1. CoCuAl (space group F-43m), (110) surface, 5.8 Å film: r²SCAN (remark: doubtful) WF 4.40 eV
2. Al6As2PSb3 (space group Cm): SevenNet-l3i5 (machine-learned potential) average volume per atom 26.5 A^3/atom
3. tetragonal ordered Ge0.5Si0.5O2 (space group No. 82): HSE06@PBE calculated band gap Eg 6.79 eV
4. α-GeSe (space group Pnma), sheet, 2 layers: LDA VBM depth below vacuum 4.86 eV [experiment: GeSe (orthorhombic layered, Pnma): ionisation energy = 5.48 eV (XPS)]
5. orthorhombic ordered LiBiSe1.5S0.5(1 0 0) slab (space group No. 44), slab thickness = 14.0 Å: LDA VBM depth below vacuum 5.05 eV
6. rhombohedral AlInO3 (space group No. 161): MACE-MPA-0 (machine-learned potential) bulk modulus B0 167 GPa
7. tetragonal ordered NaAgTe0.5Se0.5 (space group No. 99): PBE average volume per atom 24.3 A^3/atom
8. monoclinic ordered CoGe0.5Si0.5(0 0 1) slab (space group No. 4), slab thickness = 13.5 Å: SevenNet-l3i5 (machine-learned potential) specific surface energy 1.59 J m-2
9. orthorhombic SnSi4CGe4(1 0 0) slab (space group No. 44), slab thickness = 5.7 Å: LDA WF 4.63 eV
10. triclinic AlIn5WO12 (space group No. 1): PBEsol formation energy -1.94 eV atom⁻¹
11. tetragonal ordered Ta0.5Nb0.5Se4 (space group No. 89): PBEsol unit-cell edge length a 5.885 Å, c-axis length 6.362 Å, ρ 6.825 g/cm3, mean nearest-neighbour distance 2.559 Å, shortest interatomic distance 2.534 Å
12. rhombohedral LaAgO2(11-20) slab (space group No. 166), slab thickness = 3.8 Å: PBE+D3 (remark: doubtful: it includes the strain energy of another functional's geometry) specific surface energy 0.79 J m-2
13. orthorhombic Ba2PdO3(1 0 0) slab (space group No. 71), slab thickness = 7.7 Å: r²SCAN EA 1.79 eV
14. PtSi4 (space group P4/nbm), (101) surface, 7.3 Å film: BLYP WF 4.13 eV
15. trigonal ordered Cd0.5Zn0.5Te(11-20) slab (space group No. 156), slab thickness = 6.6 Å: PBE+D4 VBM depth below vacuum 5.45 eV
16. Ru (space group Fm-3m), (111) surface, 6.5 Å film: WC density of states N(E) averaged over approximately EF ± 0.2 eV 0.944 states/eV per atom